First-principles data

[HISS+SOC] (0 1 0) Al2InSb3 surface in Cc, 20.0 Å slab: calculated bandgap energy = 1.3 eV
[HSE06] Sn2GeSi in P21/m, (001) surface, 7.0 Å film, hydrogen-capped: calculated bandgap energy = 1.4 eV
[HSE06] MgAl2O4 spinel in Fd-3m: calculated bandgap energy = 7.2 eV
[HSE06] SrScAgTe3 in Cmcm: calculated bandgap energy = 1.1 eV
[HSE06] (0 1 0) LiP surface in P2_1/c, 4.9 Å slab: calculated bandgap energy = 0.4 eV
[HISS] (0 0 1) In2NZr4 surface in I4_1/amd, 13.8 Å slab: calculated bandgap energy = 0.0 eV
[PBEsol] TaMo6 in R-3m, (10-11) surface, 7.6 Å film: calculated bandgap energy = 0.0 eV
[r²SCAN+D3(BJ)-ATM] (10-11) hexagonal close-packed Ru surface, 10.2 Å slab: calculated bandgap energy = 0.0 eV; vs measured: bulk Ru (P63/mmc): band gap 0 eV (a metal, no gap)